Calculated properties

Within optB86b-vdW, NiCoRuSi$_{6}$ (P3m1) (at 4.5 GPa) is found to have an average volume per atom of 13 Å³/atom.
FeNa$_{6}$B$_{4}$O$_{10}$ (P-1) was studied in PBE+U, where its average volume per atom equals 13 Å³/atom.
ordered Sn$_{0.1}$Si$_{0.4}$Ge$_{0.5}$ (R3m) (-3% (0001) biaxial strain) was studied in GGA-PBE, where its average volume per atom equals 22 Å³/atom.
Within PET-OMat-S (machine-learned potential), Co$_{8}$Ta$_{3}$Ti (P-4m2) is found to have an average volume per atom of 13 Å³/atom.
Within GGA-PBEsol, InLiTe$_{2}$ (R3m) is found to have an average volume per atom of 32 Å³/atom.
Within PBE+D3(BJ), ordered Mo$_{0.5}$W$_{0.5}$SSe (P-6m2) (+1.5% (0001) biaxial strain) is found to have an average volume per atom of 19 Å³/atom.
K2PbSnCl6 (P4/mmm) was studied in GGA-PBE, where its average volume per atom equals 36 Å³/atom.
bcc V was studied in EAM (force field), where its average volume per atom equals 14 Å³/atom. Experiment gives it a volume of 13.86 Å³/atom (diffraction).
Au$_{4}$N$_{3}$Cl$_{3}$ (C2) (ε_[010] = +3%, uniaxial) was studied in GGA-PBEsol, where its average volume per atom equals 19 Å³/atom.
ordered ZrSi$_{0.5}$Ge$_{0.5}$ (Pmn2$_{1}$) (-1% (001) biaxial strain) was studied in GGA-PBEsol, where its average volume per atom equals 18 Å³/atom.
ordered Hf$_{0.5}$Ti$_{0.5}$Ge (Amm2) (+1% (001) biaxial strain) was studied in GGA-PBE, where its average volume per atom equals 18 Å³/atom.
Within SevenNet-l3i5 (machine-learned potential), NbZrN$_{2}$ (P-6m2) is found to have an average volume per atom of 12 Å³/atom.
Within GGA-PBE, Mo$_{2}$W$_{3}$HfN$_{6}$ (C2/m) (at 2 GPa) is found to have an average volume per atom of 10 Å³/atom.
Ta$_{4}$ZrC$_{5}$ (C2/m) (+2.4% (001) biaxial strain) was studied in PET-MAD-S 1.6 (machine-learned potential), where its average volume per atom equals 12 Å³/atom.
R8 Si (R-3) was studied in GGA-PBE, where its average volume per atom equals 18 Å³/atom. Measurements on Si (Fd-3m) find a volume of 20.02 Å³/atom (298 K, diffraction).
Within MACE-MPA-0 (machine-learned potential), TiSiC2 (Cm) is found to have an average volume per atom of 12 Å³/atom.